PET-OMAD-S (machine-learned potential) predicts that AgZnVS2O2 (space group C2) has a volume of 18.3 A^3/atom. r²SCAN+SOC gives tetragonal Cu₃PtGa₄ (space group P4/mmm) a volume of 13.9 A^3/atom. r2SCAN predicts that orthorhombic Ga₃AlPSb₃ (space group Amm2) has a volume of 26.8 A^3/atom. r2SCAN predicts that monoclinic K₄H₂ClBr (space group P2/m) (under an applied pressure of 8 GPa) has a volume of 21.1 A^3/atom. PBEsol gives Heusler Co₂MnSb (space group Fm-3m) a volume of 13.0 A^3/atom. r2SCAN gives orthorhombic Rb₄BiAsSb₄ (space group Fmm2) a volume of 43.0 A^3/atom. TM predicts that ScY2N3 (space group Immm) has a volume of 13.6 A^3/atom. PBEsol gives InB3As4 (space group R3m) (at 10 GPa) a volume of 14.9 A^3/atom. r²SCAN+rVV10 predicts that monoclinic ordered Sn₀.₇₅Ge₀.₂₅O (space group Pm) has a volume of 18.7 A^3/atom. PBEsol predicts that tetragonal ordered MgSe₀.₅Te₀.₅ (space group P-4m2) has a volume of 29.6 A^3/atom. revTPSS predicts that body-centered cubic molybdenum (-0.8% (111) biaxial strain) has a volume of 15.4 A^3/atom. Measurements on unstrained Mo (Im-3m) find a volume of 15.58 Å³/atom (diffraction). r²SCAN+SOC gives hexagonal ZrMoCN (space group P-6) a volume of 12.2 A^3/atom. PBEsol predicts that rhombohedral NaBe₄As₃ (space group R-3m) has a volume of 15.8 A^3/atom. r2SCAN predicts that monoclinic In₂AlSb₃ (space group Cm) has a volume of 26.2 A^3/atom. HSE06 gives rhombohedral ZnInPTe (space group R3m) a volume of 27.2 A^3/atom. r²SCAN+rVV10 gives Ti2BiSb3 (space group Fmm2) a volume of 22.0 A^3/atom.